compound	space group	system	theory	remark	volume [Å³/atom]	lab value
orthorhombic Cs$_3$NbO$_4$	#44	-	PBEsol	-	25.5	-
tetragonal Cd$_2$Mg$_3$S$_6$Zn	#115	-	BEEF-vdW	-	23.8	-
hexagonal LiSbSr	#194	-	HSE06	-	28.0	LiSbSr (Pnma): volume 27.29 Å³/atom (diffraction)
TaNiB	Cmcm	at 8 GPa	HSE12s	-	10.6	-
trigonal AuPt$_2$Sr$_6$	#162	-	MS-PBEl	-	40.2	-
rhombohedral Ga$_5$In$_2$P$_5$Sb$_2$	#160	P = 0.5 GPa	r²SCAN	-	24.0	-
ZnMgRu<sub>2</sub>Cr	Pmmn	+0.75% biaxial strain in the (100) plane	PBEsol	-	13.9	-
rhombohedral MoN$_2$Nb	#166	P = 12 GPa	r²SCAN	-	10.1	-
cubic NNa$_9$Te$_3$	#221	-	PET-OMat-S (machine-learned potential)	-	26.3	-
monoclinic AsCo$_4$O$_4$P$_3$	#8	-	PBEsol	-	10.7	-
trigonal Cd$_3$MgSe$_6$Zn$_2$	#156	-	HSE06	-	26.6	-
triclinic Co$_4$FeNi$_{12}$Pt	#2	uniaxially strained by +1% along [100]	r²SCAN	-	11.0	-
tetragonal H$_4$Na$_2$Ni	#139	-	HSE06	-	9.7	-
monoclinic C$_5$H$_4$N$_2$Se$_2$	#11	-	r²SCAN+D3(BJ)	-	11.8	-
tetragonal FeNi$_4$PdPt$_2$	#115	-	r²SCAN	-	12.6	-
VIr4Fe3	I4/mmm	-	PBEsol	not the ground state; doubtful: it relaxed to a cell whose proportions differ from the given one's by over 8%	12.7	-
trigonal PtSe$_6$SnTi	#149	P = 8 GPa	LDA	-	19.4	-
orthorhombic CoSiZr	#62	(100)-plane biaxial strain: -1.5%	HISS	-	14.1	-
tetragonal Br$_5$ClK$_2$Zr	#107	-	HSE06	-	33.9	-
monoclinic dicalcium silicate (Ca$_2$SiO$_4$)	#11	-	r²SCAN	-	13.1	Ca2SiO4 (P21/c): volume 14.02 Å³/atom (298 K, diffraction)
orthorhombic InMg$_2$N$_4$Sb	#31	-	SevenNet-l3i5+D3(BJ) (machine-learned potential)	-	13.9	-
rhombohedral platinum (Pt)	#166	(0001)-plane biaxial strain: +2%	MEAM (force field)	-	15.3	unstrained Pt (Fm-3m): volume 15.08 Å³/atom (diffraction)
NiPd7B4	Cm	-	PBEsol	-	12.1	-
orthorhombic CrN$_4$NbV$_2$	#65	-	r²SCAN	-	9.6	-
monoclinic Mo$_4$NbV	#11	(001)-plane biaxial strain: +2.4%	HSE06	-	15.7	-
monoclinic AlAs$_5$B$_2$Ga$_2$	#8	-	MACE-MPA-0 (machine-learned potential)	-	19.4	-
trigonal AgAl$_2$NiPd$_2$	#156	-	r²SCAN	-	14.2	-
Mg2Sc2O5	P63/mmc	-1.5% uniaxial strain along [1-100]	HSE06	-	12.2	-
hexagonal Cu$_4$GeSiZr$_3$	#174	-	r²SCAN	-	15.6	-
tetragonal AuHg$_4$	#87	-	HSE06	-	23.9	-
hexagonal silica (SiO$_2$)	#182	uniaxially strained by -3% along [1$\bar{1}$00]	HSE06	-	15.3	unstrained SiO2 (P3221): volume 12.56 Å³/atom (diffraction)
Cd3SnS3Se	P4/mmm	-	PBEsol	-	21.2	-